{"compound": "cubic hafnium indium nitride Hf₃InN₄", "space_group": "Pm-3m, cubic", "method": "HSE06 hybrid DFT", "incompressibility [GPa]": 250}
{"compound": "orthorhombic SrH₂", "method": "PET-OMAD-S (machine-learned potential)", "incompressibility [GPa]": 39, "expt.": "SrH2 (P63/mmc): bulk modulus = 42.4 GPa (extrapolated to zero pressure from above about 7 GPa, at room temperature, by x-ray diffraction under compression, on a powder)"}
{"compound": "hexagonal Zr₃CN₂", "space_group": "P-62m, hexagonal", "method": "PET-OMAD-S (machine-learned potential)", "incompressibility [GPa]": 210}
{"compound": "trigonal Eu-Mn-Bi compound EuMn₂Bi₂", "space_group": "P-3m1, trigonal", "method": "HSE06 hybrid DFT", "remark": "not the ground state", "incompressibility [GPa]": 38}
{"compound": "tetragonal Ga₂SiS", "space_group": "I-42d, tetragonal", "method": "HSE06 hybrid DFT", "incompressibility [GPa]": 68}
{"compound": "Mg3GaN3", "space_group": "P4/mmm", "method": "SevenNet-0 (machine-learned potential)", "incompressibility [GPa]": 116}
{"compound": "Ga3AlN2P2", "space_group": "Cmm2", "method": "DFT (PBEsol)", "incompressibility [GPa]": 120}
{"compound": "rhombohedral calcium strontium bromide CaSr₂Br₆", "space_group": "R-3m, rhombohedral", "method": "rVV10", "incompressibility [GPa]": 17}
{"compound": "tetragonal magnesium zinc oxide MgZn₄O₅", "space_group": "I-4m2, tetragonal", "method": "DFT (PBEsol)", "incompressibility [GPa]": 139}
{"compound": "tetragonal Y₂SiS", "space_group": "I4₁/amd, tetragonal", "method": "DFT (PBEsol)", "incompressibility [GPa]": 82}
{"compound": "rocksalt SnAs", "system": "pressure: 2 GPa", "method": "PET-OMAD-S (machine-learned potential)", "incompressibility [GPa]": 78}
{"compound": "tetragonal AgCuZnSiS₄", "space_group": "I-4, tetragonal", "method": "DFT (PBEsol)", "incompressibility [GPa]": 83}
{"compound": "hexagonal Zr-Cu-Al-Sn compound Zr₃CuAl₃Sn₂", "space_group": "P-62m, hexagonal", "method": "DFT (PBEsol)", "incompressibility [GPa]": 113}
{"compound": "tetragonal Rb₅LiSOTe", "space_group": "P4mm, tetragonal", "method": "SevenNet-l3i5 (machine-learned potential)", "incompressibility [GPa]": 15}
{"compound": "Y2CoGe3", "space_group": "Cm", "method": "DFT (PBEsol)", "incompressibility [GPa]": 95}
{"compound": "monoclinic Pd-Pt-Al compound Pd₂Pt₂Al", "space_group": "C2/m, monoclinic", "method": "HSE06 hybrid DFT", "incompressibility [GPa]": 210}
{"compound": "Hg4SSe2Te", "space_group": "Cmmm", "method": "SevenNet-l3i5 (machine-learned potential)", "incompressibility [GPa]": 57}
{"compound": "tetragonal MgAg₂SiS₄", "space_group": "I-4, tetragonal", "method": "HSE06 hybrid DFT", "incompressibility [GPa]": 59}
{"compound": "hexagonal strontium rhodium antimonide SrRhSb", "space_group": "P6₃/mmc, hexagonal", "method": "PET-OMAD-S (machine-learned potential)", "incompressibility [GPa]": 65}
{"compound": "orthorhombic Mg-Sc-Cu compound MgScCu", "space_group": "Cmcm, orthorhombic", "method": "MACE-MPA-0 (machine-learned potential)", "incompressibility [GPa]": 65}
{"compound": "hexagonal Ti-Hf-Al compound Ti₆HfAl", "space_group": "P-6m2, hexagonal", "method": "PET-MAD-S 1.6 (machine-learned potential)", "incompressibility [GPa]": 103}
{"compound": "rhombohedral zirconium tin sulfide ZrSn₃S₈", "space_group": "R-3m, rhombohedral", "method": "PET-MAD-S 1.6 (machine-learned potential)", "incompressibility [GPa]": 44}
{"compound": "orthorhombic InAlB₂P₄", "space_group": "Pmm2, orthorhombic", "method": "DFT (PBEsol)", "incompressibility [GPa]": 108}
{"compound": "VMo", "space_group": "Pm-3m", "method": "r2SCAN meta-GGA", "incompressibility [GPa]": 239}